DFT results

* amorphous indium gallium zinc oxide with an atomic ratio of In:Ga:Zn = 3:2:1, O atom (bonded to 2 In and 2 Ga; 3.76 Å from the defect) at interstitial H (charge +1; as a hydroxyl; nearest metals In at 2.6 Å, Ga at 2.6 Å, In at 2.8 Å, In at 3.1 Å and In at 3.1 Å): HSE06 on r²SCAN geometries (remark: such values missed their lab check; a learned potential made the glass; includes a lasting rearrangement of the glass) ¹⁷O quadrupolar coupling constant C_Q 2.08 MHz
* reaction Ni(CH3N(CH2)CH2CH(CH3)O)* → Ni* + CH3N(CH2)CH2CH(CH3)O* on Ni-terminated δ-Ni2Si(100) (axes b < a < c): optB88-vdW//rev-vdW-DF2 (remark: this method puts whole depositions too far uphill) reaction energy E_rxn, non-interacting separate adsorbates -0.26 eV
* beta-silicon nitride, substitutional S on the N site (SN), charge +1, C3h symmetry: PBEsol at r²SCAN's lattice interatomic distance d_S–Si from the defect S, averaged over 3 adjacent Si atoms 2.097 angstrom
* methylated amorphous SiO2 with 2.8 Si-CH3/nm² and 1.4 OH/nm² (model of SiOCH), reaction [C2H3O2]* + Ru(chd)(CO)3 → [C2H3O2]Ru(chd)(CO)2* + CO (Ru(chd)(CO)3 = tricarbonyl(1,3-cyclohexadiene)ruthenium) at a full inhibitor layer of acetic acid (bound by AcOH + OH* → C2H3O2* + H2O; 0.7 per nm²), 1.45 nm² cell, gas at 10 Pa: transition-state theory on optB88-vdW//r²SCAN+rVV10 (remark: not checked against measurements; an unconfirmed saddle; one patch of a glass that a learned potential made; the slab may have a lower form; with estimated vibrations) log10 of the rate constant from the adsorbed state in s⁻¹ at 250 °C -3.6
* gas-phase protolysis Mo(N(CH3)2)4 + HCl → Mo(N(CH3)2)3Cl + HN(CH3)2: ωB97X-D3(BJ) ΔS‡ (298 K, 1 bar, singlet path, vs. separated reactants) -102.2 J/(mol K), ZPE contribution to ΔH‡ relative to the separated reactants on the singlet surface 1.4 kJ/mol
* an isolated pair of neutral Ti and Hg atoms, lowest electronic state found, relative to the separate atoms: scalar-relativistic r²SCAN (remark: not checked against measurements) interatomic potential at 0.3 Å 9868.0 eV, interatomic potential at 0.35 Å 6607.5 eV, interatomic potential at 0.4 Å 4528.3 eV, interatomic potential at 0.45 Å 3191.8 eV, interatomic potential at 0.5 Å 2316.9 eV, interatomic potential at 0.6 Å 1294.7 eV
* OSiO adsorbed on Al-terminated Al3Ti(110): r²SCAN+rVV10//rev-vdW-DF2 (remark: the same calculation in rev-vdW-DF2 missed its lab check; the surface itself rearranges) reaction energy to form it from the gases H2O, SiH4 and H2 -2.89 eV
* wurtzite gallium nitride (P6_3mc), substitutional F on the N site next to substitutional As on the N site (FN–AsN), in its lowest form at each charge: DD-r²SCAN (remark: not checked against measurements) relaxation volume of the defect with charge 0 22.0 Å3, dE_f/dε for biaxial strain in the (001) plane, tension positive, q = 0 -356 meV/%, dE_f/dε for uniaxial stress ∥ [100] (ε > 0 in tension, q = 0, min. over orientations) -195 meV/%, highest slope of formation energy vs. tensile strain among defect orientations, uniaxial stress along [100], charge 0 -9 meV/%
* third transition state in the aqueous cleavage of the Si-N bond of Si(NH2)3-N(SiH3)2 (a cluster model of silicon nitride) by acid hydrolysis with H3O⁺, 3 further explicit waters, etchant at 1 mol/L, associative path; at this point: Si-O forms and 2 H transfers: ωB97M-V/SMD//B3LYP-D4 WBI(Si–N_leaving) 0.64, intrinsic atomic orbital partial charge on the central silicon atom 1.71 e, intrinsic atomic orbital (IAO) charge of the departing nitrogen -1.32 e, Wiberg index of the developing Si···O bond 0.36
* hcp Re (P63/mmc), r2SCAN structure: r²SCAN with spin–orbit coupling + Boltzmann transport with a constant mean free path (remark: the same calculation in r2SCAN missed its lab check; the lattice has imaginary phonons at 295 K in one or more functionals) ordinary R_H (B ∥ a, B → 0, 295 K) 1.47 ×10⁻¹⁰ m³/C, ordinary Hall resistivity per unit field ρ_H/B at 295 K for weak B along c (negative for electron-like conduction) 1.56 ×10⁻¹⁰ m³/C, ordinary Hall coefficient R_0 in the weak-field limit at 295 K, averaged over directions (negative for electron-like carriers) 1.50 ×10⁻¹⁰ m³/C
* gaseous InH2, name: indium dihydride: ωB97X-D3(BJ) ZPVE 0.251 eV
* atomic H adsorbed on bare Nb(110), coverage 0.81 per nm²: r²SCAN+rVV10 adsorbate charge state from Bader charge analysis (net charge, electron gain negative) -0.61 e, Δφ upon adsorption -0.02 eV, absolute value of the Hirshfeld magnetic moment on the adsorbate 0.00 μ_B
* pair of neutral Zn and Y atoms in vacuum, lowest electronic state found, spin-unrestricted: scalar-relativistic r²SCAN net number of unpaired spins at a separation of 0.6 Å 5, net number of unpaired spins at a separation of 0.7 Å 3, net number of unpaired spins at a separation of 0.8 Å 3, net number of unpaired spins at a separation of 0.9 Å 3, net number of unpaired spins at a separation of 1 Å 3, net number of unpaired spins at a separation of 1.1 Å 3
* reaction ScBr* → Sc* + Br* on Al/Sc-terminated Al3Sc(111) precovered with 12.1 N per nm², 1.16 nm² cell: harmonic transition-state theory on optB88-vdW//rev-vdW-DF2 (remark: the same calculation in rev-vdW-DF2 missed its lab check on clean surfaces' barriers; the surface itself rearranges; the layer rearranges into a higher form than its reference, and a lower one may exist; the layer rearranges into a lower form than its reference; an adsorbed state may be short-lived; the layer has a lower arrangement that the search missed; the barrier may be too high, as the path starts above the reactants' lowest state; the saddle has no imaginary mode on a rigid slab; may include a further rebuilding of the surface) common logarithm of the rate constant of the back reaction in s⁻¹ per site, at 300 °C and unit coverages 6.2
* one Zn atom filling a single Ta vacancy 1.2 Å beneath the Si-terminated (10-12) facet of TaSi2: rev-vdW-DF2 perpendicular height of zinc measured from the outermost atoms of the clean surface -0.52 angstrom, displacement Δr of Zn from its nominal lattice site 0.76 angstrom, closest zinc–silicon contact distance 2.70 angstrom, closest zinc–tantalum contact distance 3.15 angstrom, Bader charge on Zn 0.25 e, maximum displacement of the host atoms 0.60 angstrom
* clean (0001)-oriented α-Al2O3 surface, C atom (bonded to N and 2 C; C-N 1.35 Å, C-C 1.40 to 1.41 Å) of intact adsorbed benzotriazole, coverage 0.73 per nm²: HSE06 ΔSCF on r²SCAN+rVV10 geometries (remark: not checked against measurements) core-level C 1s binding-energy shift (relative to C bonded to N and 2 C in gaseous benzotriazole, 1.36, 1.39 and 1.41 Å from its heavy neighbours) -0.47 eV
* amorphous AlOF, reaction Al(hfac)2* + F* + Hhfac(g) → Al(hfac)3* + HF(g) at a top Al atom (originally bonded to 4 F and 2 O), in a rebuilt form of the surface, 1.39 nm² cell: HSE06-D3(BJ)//r²SCAN+rVV10 (remark: not checked against measurements; a state may be metastable; crowded by its periodic images; one site of one small amorphous model) reaction energy of the ligand's uptake 1.25 eV
* silicon carbide (SiC) (P6_3mc), 4H polytype, in biaxial tension in (0001), equal strains in the plane, free along its normal: r2SCAN lowest phonon frequency at 16% biaxial strain (small-supercell wavevectors, translational modes excluded, negative if imaginary) 5.38 THz
* ReCl3⁺ + O + 2e⁻ channel in electron ionization of gaseous ReOCl3: CCSD(T)//ωB97X-D3(BJ) (remark: not checked against measurements; some of this molecule's thresholds have a large triples correction) thermochemical threshold at 0 K 14.59 eV
* otherwise H-covered diamond(001)-2×1, reaction Cl* + H* → HCl(g) (recombinative desorption) at the two atoms of one dimer (C-Cl and C-H), 1.01 nm² cell: RPBE//r²SCAN+rVV10 (remark: r2SCAN+rVV10 missed its lab check on barriers; the products lie above the transition state; the saddle covers only part of the step) barrier height 2.16 eV, overall energy barrier including desorption (largest rise from any state to a later one) 2.41 eV
* tetragonal germanium dioxide, averaged over directions: HSE06 (partly with r²SCAN force constants) + Boltzmann transport (3- and 4-phonon and isotope scattering) (remark: not checked against measurements) phonon thermal conductivity at 200 K 93.9 W/m·K, phonon thermal conductivity at 300 K 52.5 W/m·K, phonon thermal conductivity at 400 K 36.2 W/m·K, phonon thermal conductivity at 600 K 22.6 W/m·K [observed: GeO2 (P42/mnm): thermal conductivity = 52.9 W/(m K) (film, 1100 nm, along c, 300 K, time-domain thermoreflectance)]
* BPSG dielectric containing three boron and two phosphorus atoms per 14 silicon atoms (represented by Si28B6P4O75), reaction Si-O + H2O → Si-OH + H-O of one molecule with one Si-O bond, at one 1.62 Å bond picked as typical, with the attacked Si bonded to 4 O, and the leaving O to 2 Si at an angle of 143° to the bond: PBE0-D3(BJ) on r²SCAN+rVV10 geometries (remark: barely checked against measurements; the glass is a bond-switching model; probably about 0.2 eV too low, to judge by coupled cluster on molecules) reaction barrier measured from the free molecule and the empty glass 1.38 eV, ΔE‡ relative to the molecule's lowest minimum beside the bond 1.60 eV
* N,N'-dimethylacetamidine adsorbed on bare Cu(111), coverage 1.14 per nm², intact: vdW-DF2 (remark: the same calculation in r2SCAN+rVV10 missed its lab check) binding energy to the surface (negative if bound) -0.67 eV
* bare TiN (100) substrate, C atom (in C3H5O2; bonded to 3 H and C) of reacted EtCOOH (split into C3H5O2 (on Ti) and H (on Ti)), coverage 0.86 per nm²: r²SCAN+rVV10 (remark: other products may be lower) C–H bond length 1.09 angstrom, bonded C–C distance 1.52 angstrom, vertical distance above the highest heavy atom of the adsorbate-free surface 4.7 angstrom